HSE06 run on 3C-SiC [#216], under uniaxial strain of +4.5% in the [111] direction finished: theoretical bandgap energy = 2.08 eV [experiment: unstrained SiC (β (cubic, diamond-type), F-43m): band gap = 2.2 eV]
HSE03 run on hexagonal BP [#187] finished: theoretical bandgap energy = 0.00 eV [experiment: BP (F-43m): band gap = 2.0 eV (298 K)]
LDA run on Zn2SSe [P3m1], +0.8% biaxial strain in the (0001) plane finished: theoretical bandgap energy = 1.35 eV
PBE run on hexagonal close-packed Ca, starting from hexagonal close packing finished: theoretical bandgap energy = 0.00 eV [experiment: Ca (fcc, Fm-3m): band gap = 0 eV (a metal, no gap)]
HSE06@PBE run on frankdicksonite (BaF2), under uniaxial strain of +1.5% in the [110] direction finished: theoretical bandgap energy = 8.85 eV [experiment: unstrained BaF2 (Fm-3m): band gap = 10.5 eV]
r2SCANh run on tetragonal Li2ZnCdAs2 [#115] finished: theoretical bandgap energy = 1.30 eV
PBEsol+D3 run on ceria (CeO2), (001) biaxial strain, ε = +1% finished: theoretical bandgap energy = 1.82 eV [experiment: unstrained CeO2 (cubic, Fm-3m): band gap = 3.2 eV]
WC run on 3C-Ag, external pressure of 6 GPa finished: theoretical bandgap energy = 0.00 eV [experiment: Ag (Fm-3m) at ambient pressure: band gap = 0 eV (a metal, no gap)]
PBEsol run on CdCo2Ge [Fm-3m] finished: theoretical bandgap energy = 0.00 eV
GW (G₀W₀@PBE) run on antifluorite Li2Te [Fm-3m] finished: theoretical bandgap energy = 3.73 eV
HSE06 run on 2H-AlP finished: theoretical bandgap energy = 2.68 eV [experiment: AlP (phase not stated): band gap = 2.45 eV (approximate)]
PBE run on trigonal ScInN2 [#156], +3.6% biaxial strain parallel to (0001), zero out-of-plane strain finished: theoretical bandgap energy = 1.04 eV
PBE0@PBE run on Cs2AgYCl6 [Fm-3m] finished: theoretical bandgap energy = 6.22 eV
PW91 run on trigonal TiMoSi [#156] finished: theoretical bandgap energy = 0.00 eV
HSE06@PBE run on zinc-blende CdS [#216], (001) biaxial strain, ε = +3% finished: theoretical bandgap energy = 1.85 eV [experiment: unstrained CdS (zincblende, F-43m): band gap = 2.4 eV (300 K, direct)]
PBEsol run on BaCu2S2 [I4/mmm], +3% biaxial strain in the (001) plane, other dimensions held finished: theoretical bandgap energy = 0.31 eV [experiment: unstrained BaCu2S2 (phase not stated): band gap = 2.3 eV]
PBEsol run on rhombohedral Hf2CO [#160], constrained to the Hf2CN lattice finished: theoretical bandgap energy = 0.00 eV
r2SCAN run on cubic Nb3Os [#223], constrained to the Mo3Os lattice finished: theoretical bandgap energy = 0.00 eV [experiment: unstrained Nb3Os (Pm-3n): band gap = 0 eV (a metal, no gap)]
HSE06 run on β-BeO, sheared by +2.25% between the [100] and [001] axes finished: theoretical bandgap energy = 9.10 eV [experiment: unstrained BeO (P63mc): band gap = 10.6 eV]
LAK run on cubic MgAg2Al [#225] finished: theoretical bandgap energy = 0.00 eV
PBE run on wurtzite InAs finished: theoretical bandgap energy = 0.00 eV [experiment: InAs (wurtzite, P63mc): band gap = 0.44 eV (nanostructure, 300 K, polarized photocurrent spectroscopy)]
HSE06 run on InGaAs2 [R3m], on the lattice of InGaP2 finished: theoretical bandgap energy = 1.10 eV [experiment: unstrained Ga0.5In0.5As (alloy, F-43m): band gap = 0.81 eV]
PBE+D4 run on LiNO3 [R-3c], +0.8% biaxial strain in the (0001) plane finished: theoretical bandgap energy = 2.98 eV
PBEsol run on rhombohedral ScAlN2 [#160], constrained to the GaAlN2 lattice finished: theoretical bandgap energy = 2.93 eV